First-principles data

crystal & symmetry & case & lab value & functional & remark & result \\
\hline
Sn3SiGe2 & Imm2 & +1% biaxial strain in the (001) plane & - & DFT-r2SCAN & - & energy relative to the unstrained cell 1.659 meV/atom; mean in-plane stress, positive in tension 0.943 GPa \\
monoclinic TiWSn$_{6}$ & C2/m, monoclinic & - & - & DFT-PBE & - & density of states within about 0.2 eV of the Fermi level 0.803 states/eV per atom; spin polarisation near the Fermi level 7.34 %; largest spin moment on one atom 0.454 μB \\
tetragonal Zn$_{5}$S$_{4}$Se & I-4m2, tetragonal & -1.2% biaxial strain parallel to (001) & - & optB88-vdW & - & hole mass (harmonic mean over directions) 0.366 m_e; energy relative to the unstrained cell 1.618 meV/atom; mean in-plane stress, positive in tension -0.917 GPa \\
B1 KBr & - & - & band gap = 7.4 eV & GW (G₀W₀@LDA) & - & computed band gap 6.9 eV \\
orthorhombic NiCu$_{3}$ & Cmmm, orthorhombic & - & - & PW91 & - & density of states within about 0.2 eV of the Fermi level 0.507 states/eV per atom; mean Fermi velocity 4.888 10⁵ m/s \\
tetragonal Hf$_{3}$TiO$_{8}$ & I-42m, tetragonal & - & - & DFT-PBEsol & - & lattice constant a 4.984 Å; lattice constant c 10.29 Å; density 9.237 g/cm³; mean distance to the nearest neighbour 1.970 Å \\
hexagonal MoRu$_{9}$ & P-6m2, hexagonal & -1.5% biaxial strain parallel to (0001) & - & DFT-PBEsol & doubtful & energy relative to the unstrained cell 14.17 meV/atom \\
NiO & R-3m & +3% uniaxial strain along [11-20], other dimensions held & unstrained NiO (rhombohedral, R-3m): ordered moment = 2 μB (for Ni, neutron diffraction) & DFT-PBEsol & - & largest spin moment on one atom 1.284 μB; energy relative to the unstrained cell 7.284 meV/atom; uniaxial stress, positive in tension 9.016 GPa \\
Ba2TiSnO6 & P4/mmm & +1.5% biaxial strain in the (001) plane & - & rigid-ion Morse (force field) & - & energy relative to the unstrained cell 4.698 meV/atom; mean in-plane stress, positive in tension 3.641 GPa \\
orthorhombic Cd$_{2}$SSe & I2$_{1}$2$_{1}$2$_{1}$, orthorhombic & -2% biaxial strain parallel to (001) & - & PET-OMat-S (machine-learned potential) & - & energy relative to the unstrained cell 3.343 meV/atom; mean in-plane stress, positive in tension -0.960 GPa \\
monoclinic GeSi$_{2}$ & Cm, monoclinic & - & - & Tersoff (force field) & - & volume 23 Å³/atom \\
trigonal WMoN$_{2}$ & P3m1, trigonal & - & - & PET-MAD-S 1.6 (machine-learned potential) & - & elastic constant C44 41.27 GPa \\